With DFT (PBEsol), we obtain for Hf₅Si₃N (space group P6₃/mcm, hexagonal) a modulus of rigidity of 121 GPa and an elastic modulus of 295 GPa.

Calculations on TiPd15B8 (space group Cm) with r2SCAN meta-GGA yield a formation energy per atom of -0.27 eV per atom.

With band alignment (HSE06, as a correction to r2SCAN+rVV10), we obtain for the (101) surface of Cd3SiO5 (space group P4/nmm) a height of the HSE06 conduction band edge above the water reduction level at pH 7 of -0.36 eV, an OER driving force of photogenerated holes at pH 7 from HSE06 of 1.68 eV and a HSE06 limiting driving force for water splitting at pH 7 on the most stable surface of -0.36 eV.

Calculations on Fe₂Ge₃O₈ (space group P4₃2₁2, tetragonal) with r2SCAN+U yield a largest site-resolved magnetic moment of 3.32 μB, a μ0M of 0.00 T and an energy of the lowest non-ferromagnetic order relative to the ferromagnetic state of -15 meV per magnetic atom.

Calculations on the point defect Zr_{As} in As₁₆S₁₇ (space group P1, triclinic) with the study of a defect (r2SCAN+rVV10, along one configuration coordinate) yield a defect luminescence FWHM at 300 K of 0.35 eV and a total Huang-Rhys (HR) factor of the defect centre of 26.8.

With r2SCAN meta-GGA, we obtain for Pm3Al (space group P63/mmc) a formation energy per atom of -0.24 eV per atom.

Calculations on Sc₃Sb₂Se (space group P-3m1, trigonal) with r2SCAN meta-GGA yield a ρ_calc of 5.34 g/cc, a signed distance to the hull of all other phases (positive above) of 24 meV/atom, a cohesive energy per atom of 4.63 eV per atom and a N(EF) of 0.33 per eV per atom.

Calculations on the (1 0 0) face of NiMg₃O₄ (space group Pm-3m, cubic) with r2SCAN+U yield an E_ads(H₂O) on a metal or metalloid ion of -0.63 eV, an E_ads(CO) on a metal or metalloid ion of -0.44 eV and a ΔΔE_ads(CO − H₂O) at a metal/metalloid ion site of 0.19 eV.

Calculations on the (310) surface of La3As4 (space group I-43d) with r2SCAN meta-GGA yield a γ_surf of 0.43 J/m^2.

Calculations on MgZnSnO4 (space group P4322) with an optimally tuned hybrid (PBE-based) yield a tuned short-range exact-exchange admixture of 29.0 % and a Wannier spread Ω of the orbital used for tuning of 0.92 Å².

With DFT (PBEsol), we obtain for wadsleyite (Mg₂SiO₄) (space group Imma, orthorhombic) (compare: structure) a V_PBEsol of 9.67 Å^3/atom and an E_form at the PBEsol level of -2.848 eV per atom. When it is measured, the volume is 9.61 Å³/atom (diffraction) and the formation enthalpy is -2142 kJ/mol (β, 298 K).

With r2SCAN meta-GGA, we obtain for AgCo₁₅B₁₆ (space group Cm, monoclinic) a net spin moment of 0.00 μB/atom.

Calculations on Ra3Y(BO3)3 (space group R-3) with HSE06 hybrid DFT yield a computed direct band gap of 5.82 eV and a computed E_gap with SO coupling of 5.72 eV.

Calculations on stannite ZnCu₂GeSe₄ with the study of doping limits (r2SCAN, against HSE06's band edges) yield an n-type doping limit (E_CBM − EF) of 0.294 eV and a p-type Fermi-level pinning energy above the valence-band maximum of 0.07 eV.

Calculations on Al₂CaSe₂S₂ (space group Fddd, orthorhombic) with r2SCAN meta-GGA yield a net spin moment of 0.00 μB/atom.

Calculations on the point defect Oᵢ in Al₁₄Ca₁₁O₃₂ (space group C2, monoclinic) with the study of a defect (r2SCAN, against HSE06's band edges) yield an E_form (mid-gap Fermi level, growth conditions favoring the defect) of 1.47 eV and an interstitial formation energy at mid-gap (elemental reference) of 0.37 eV.

With r2SCAN meta-GGA, we obtain for CsYSe4 (space group P4/nbm) a computed Eg of 0.80 eV.

Calculations on the (110) surface of Ti6C2N (space group P42/mnm) with r2SCAN meta-GGA yield a γ_surf of 2.64 J/m^2.

Calculations on the (10-12) face of Zr₂Hf₃Ge₃ (space group P6₃/mcm, hexagonal) with r2SCAN meta-GGA yield a γ_surf of 1.75 J/m^2.

With r2SCAN+rVV10, we obtain for the (0 1 0) face of ordered CdTe₀.₇₅S₀.₂₅ (space group Pmm2, orthorhombic) a γ_surf of 0.39 J/m^2.

With r2SCAN+rVV10, we obtain for V₂Ba₃O₇ (space group I4/mmm, tetragonal) (remark: the magnetic order is undecided) a net spin moment of 0.17 μB/atom.

With r2SCAN meta-GGA, we obtain for ordered Cd₀.₈Zn₀.₂S (space group R3m, rhombohedral) (remark: no self-trapped carrier was found) an EST (hole) of 0.00 eV.

With r2SCAN+rVV10, we obtain for ordered Mg₀.₂₅Cd₀.₇₅CO₃ (space group R-3, rhombohedral) a bulk modulus B0 of 113 GPa.

With HSE06 hybrid DFT, we obtain for SrZn7O8 (space group P3m1) a computed E_gap with SO coupling of 2.68 eV.